Computed values

## intermetallic NiCuAl in I4mm, neutral N_i defect, 27-atom simulation cell, with respect to the elemental phases
DFT (PBEsol) results
formation energy: 0.91 eV

## tetragonal scheelite BiVO4 in I4_1/a, Y_V defect, 25% Y doping
DFT (PBEsol) results
calculated gap between filled and empty levels: 0.714 eV

## Zn3SSeTe in Imm2
Stillinger-Weber (force field) results
lowest optical phonon at the zone centre (negative if imaginary): 88.56 cm⁻¹

## zinc-blende InSb in F-43m, Y substituting for In, 1 in 16
HSEsol results
calculated widest gap near the Fermi level: 0.737 eV
calculated gap between filled and empty levels: 0.737 eV
measured: undoped InSb (F-43m): band gap = 0.16 eV

## intermetallic Ta8Mo in I4/mmm, (110) facet, 13.9-Å-thick slab
EAM (force field) results
surface energy: 2.03 J/m2

## cadmium mercury zinc telluride (Cd4HgZnTe6) in Cm, neutral Zn_Cd defect (site 2 of 4), 36-atom simulation cell, with respect to the elemental phases
r2SCAN meta-GGA results
formation energy: 0.10 eV

## intermetallic Sc4IrBi2 in C2/c, Pt_Ir defect, 1/4 substitution
HSE06 hybrid DFT results
density of states within about 0.4 eV of the Fermi level: 0.500 states/eV per atom

## TiGeTe4 in Cmc21
SevenNet-0+D3(BJ) (machine-learned potential) results
volume: 26.5 Å³/atom

## Rh8Ni6SnGe in Cmmm
DFT (PBEsol) results
formation energy: -0.08 eV/atom

## intermetallic Pt3Ag5 in P4/mmm, neutral Va_Ag defect (site 1 of 3), 32-atom supercell
r2SCAN meta-GGA results
remark: doubtful
density of states within about 0.4 eV of the Fermi level: 0.707 states/eV per atom

## intermetallic NbRhNi in Amm2
DFT-LDA results
density of states within about 0.2 eV of the Fermi level: 0.616 states/eV per atom

## Au2GaSn2 in Cmc21
r2SCAN meta-GGA results
volume: 24.1 Å³/atom

## ordered ZnTe0.75S0.25 in P-43m
HSE06 hybrid DFT results
remark: doubtful: it includes the strain energy of another functional's geometry
energy of mixing from ZnS and ZnTe in the F-43m structure: 43.88 meV/atom

## 6H-BaTiO3, Ag_Ti defect (site 1 of 2), 1/6 substitution
PBE0 results
remark: doubtful: the cell's symmetry or starting geometry may have kept it from a lower structure
calculated widest gap near the Fermi level: 1.900 eV
calculated gap between filled and empty levels: 1.344 eV
measured: undoped BaTiO3 (tetragonal, P4mm): band gap = 3.2 eV

## intermetallic WMo2Co2 in I4mm, (110) facet, 10.9-Å-thick slab
N12 results
remark: doubtful
work function: 4.54 eV

## intermetallic ScAgGa in P6_3/mmc, (11-20) facet, 4.4-Å-thick slab
HSE06 hybrid DFT results
remark: doubtful
work function: 3.99 eV

## HfSn3S5Se3 in Pm, 2D slab, layer count 2
SCAN+rVV10 results
calculated band gap: 0.59 eV

## intermetallic HfZrAg in P4/mmm, (110) facet, 6.8-Å-thick slab
DFT (PBEsol) results
density of states within about 0.2 eV of the Fermi level: 1.519 states/eV per atom

## CaZnO2 in Pnma
HISS results
remark: doubtful
hole mass (harmonic mean over directions): 1.238 m_e

## pyrochlore Lu2Sn2O7, Y_Lu defect, 1/8 substitution
HSE06 hybrid DFT results
remark: doubtful: it includes the strain energy of another functional's geometry
substitution energy: -0.33 eV

## lanthanum titanium iridium silicide (La2TiIr3Si4) in P-4m2, neutral H_i defect, 30-atom supercell
rev-vdW-DF2 results
density of states within about 0.4 eV of the Fermi level: 0.621 states/eV per atom

## rubidium iridium oxide (Rb4IrO4) in I4/m, (100) facet, 8.2-Å-thick slab
MACE-MPA-0 (machine-learned potential) results
remark: not the ground state
surface energy: 0.37 J/m2

## Zn2PCl in I-42d
PBEsol+D3(BJ) results
calculated band gap: 1.88 eV

## intermetallic CaNiAl in Pbcm, (010) facet, 11.2-Å-thick slab
vdW-DF2 results
density of states within about 0.2 eV of the Fermi level: 0.579 states/eV per atom